{"formula": "cubic MgLi3", "sg": "Fm-3m", "xc": "DFT (PBEsol)", "density [g/cm³]": 0.930, "mean distance to the nearest neighbour [Å]": 2.968, "lattice constant a [Å]": 6.855, "mean distance from Li to its 8 nearest neighbours [Å]": 2.968, "mean distance from Mg to its 8 nearest neighbours [Å]": 2.968}
{"formula": "hexagonal NbZrN2", "sg": "P-6m2", "case": "(11-20) surface, 7.7-Å-thick slab", "xc": "r2SCAN meta-GGA", "work function [eV]": 3.9}
{"formula": "B2 CoFe", "sg": "Pm-3m", "case": "(110) surface, 15.8 Å film", "xc": "MEAM (force field)", "surface energy [J/m2]": 2.5}
{"formula": "3C-SiC", "sg": "F-43m", "xc": "HSE06@PBE", "computed band gap [eV]": 2.3, "measured": "band gap 2.4 eV (3C, 300 K)"}
{"formula": "L12 Au3Pd", "sg": "Pm-3m", "case": "(111) surface, 4.7-Å-thick slab", "xc": "DFT (PBE)", "remark": "doubtful: it includes the strain energy of another functional's geometry", "surface energy [J/m2]": 0.8}
{"formula": "FeNaAs", "case": "(100) film, thickness t ≈ 8 Å (ordered-cell indices)", "xc": "revPBE", "net magnetic moment [μB/atom]": 0.4}
{"formula": "orthorhombic ordered Sn0.5Si0.25Ge0.25O2", "sg": "Immm", "xc": "DFT (PBE)", "hole mass (harmonic mean over directions) [m_e]": 1.568, "shear modulus (Hill average) [GPa]": 104.1, "Young's modulus (Hill average) [GPa]": 263.8, "highest zone-centre vibration of the computed cell [cm⁻¹]": 760.4}
{"formula": "Li2VWO4", "sg": "P-1", "xc": "r2SCAN meta-GGA", "volume [Å³/atom]": 9}
{"formula": "trigonal WNbS3Te", "sg": "P3m1", "case": "V_W⁰, 24-atom supercell, elemental reference states", "xc": "PET-OMat-S (machine-learned potential)", "remark": "doubtful: it includes the strain energy of another functional's geometry", "formation energy [eV]": 5.7}
{"formula": "monoclinic ordered In0.5GaAl0.5S3", "sg": "Cm", "xc": "HSE06@PBE", "computed smallest direct gap [eV]": 2.064}
{"formula": "hexagonal WTaS4", "sg": "P-6m2", "case": "+1% biaxial strain in the (0001) plane", "xc": "AM05", "remark": "doubtful: the average over energy may be far from the value at the Fermi level itself, and can even change the other way", "density of states within about 0.4 eV of the Fermi level [states/eV per atom]": 0.330}
{"formula": "GeTe", "case": "(11-20) film, about 10 Å thick, with Pb for the outermost Ge", "xc": "DFT (PBEsol)", "mean distance to the nearest neighbour [Å]": 2.847, "height between the outermost atoms [Å]": 8.661, "distance from a replaced site to the nearest atom of the rest of the film [Å]": 2.948}
{"formula": "orthorhombic ordered Hf0.5Zr0.5O2", "sg": "Pmmn", "case": "(100) surface, 7.1-Å-thick slab", "xc": "DFT-LDA", "remark": "doubtful: it includes the strain energy of another functional's geometry", "surface energy [J/m2]": 1.4}
{"formula": "rhombohedral GaScO3", "sg": "R-3", "xc": "DFT (PBEsol)", "energy of mixing from Ga2O3 and Sc2O3 in the R-3 structure [meV/atom]": 1.969}
{"formula": "trigonal Sn2SiGe3", "sg": "P3m1", "xc": "BLYP", "computed band gap [eV]": 0.0}
{"formula": "Sb2STe2", "sg": "R3m", "case": "sheet, 3 layers", "xc": "DFT-LDA", "remark": "doubtful", "work function [eV]": 4.2, "measured": "Sb2STe2 (R-3m): work function 5 eV (single crystal, (0001) face, two-photon photoemission)"}
{"formula": "tetragonal Zn8SnMgO10", "sg": "P-4", "xc": "DFT (PBEsol)", "remark": "doubtful", "hole mass (harmonic mean over directions) [m_e]": 1.991}
{"formula": "triclinic SbI3F8", "sg": "P-1", "xc": "PBE+D3(BJ)", "remark": "doubtful", "mean electron effective mass [m_e]": 2.05}
{"formula": "tetragonal ordered Sn0.5Si0.5O2", "sg": "P-42_1m", "case": "(100) surface, 4.5-Å-thick slab", "xc": "DFT (PBE)", "electron affinity [eV]": 5.4}
{"formula": "GeSi2N4", "sg": "P21/m", "case": "(010) surface, 7.4 Å film", "xc": "DFT (PBE)", "ionization energy [eV]": 5.8}
{"formula": "tetragonal CuO", "sg": "P4_2/mmc", "case": "(101) surface, 10.1-Å-thick slab", "xc": "PBEsol+D3(BJ)", "density of states within about 0.2 eV of the Fermi level [states/eV per atom]": 0.590}
{"formula": "Y3InP2N2", "sg": "P4/mmm", "xc": "SevenNet-0 (machine-learned potential)", "volume [Å³/atom]": 19}
{"formula": "orthorhombic Sn2MgO5", "sg": "Cmcm", "xc": "r2SCAN meta-GGA", "remark": "doubtful: it includes the strain energy of another functional's geometry", "formation energy [eV/atom]": -2.2}
{"formula": "orthorhombic ordered SnS1.5Se0.5", "sg": "Pmn2_1", "case": "sheet, 2L", "xc": "DFT-LDA", "remark": "doubtful", "ionization energy [eV]": 6.3}
{"formula": "rock-salt PbSe", "sg": "Fm-3m", "case": "V_Pb⁰, periodic cell with 32 atoms", "xc": "DFT (PBE)", "mean outward shift of the defect site's first shell of neighbours [Å]": 0.048, "largest shift of a host atom [Å]": 0.072}
{"formula": "3R-MoSe2", "sg": "R3m", "case": "sheet, 2 layers", "xc": "r2SCAN+rVV10", "cleavage energy [J/m2]": 0.4}
{"formula": "GeSiO4", "sg": "Pmn21", "case": "(100) surface, 8.3 Å film", "xc": "DFT-LDA", "surface energy [J/m2]": 2.5}
{"formula": "rhombohedral CrCl3", "sg": "R-3", "case": "sheet, 2 layers", "xc": "r2SCAN+rVV10", "ionization energy [eV]": 7.4}
{"formula": "trigonal CO2", "sg": "P3_121", "case": "(0001) surface, 4.6-Å-thick slab", "xc": "PBE+D3(BJ)", "electron affinity [eV]": 3.8}
{"formula": "cubic perovskite ZrBaO3", "xc": "HSE06 hybrid DFT", "computed widest gap near the Fermi level [eV]": 4.532, "computed gap between filled and empty levels [eV]": 4.532, "measured": "band gap 4.93 eV (powder, diffuse reflectance)"}
{"formula": "tetragonal Ga2PtFe", "sg": "P4/mmm", "case": "(110) surface, 4.2-Å-thick slab", "xc": "DFT (PBEsol)", "remark": "doubtful", "mean distance to the nearest neighbour [Å]": 2.477, "distance between the film's outermost nuclei [Å]": 2.578, "shortest distance between two atoms [Å]": 2.443}
{"formula": "InGaS3", "sg": "C2/m", "case": "(100) surface, 8.0 Å film", "xc": "HSE06 hybrid DFT", "ionization energy [eV]": 7.5}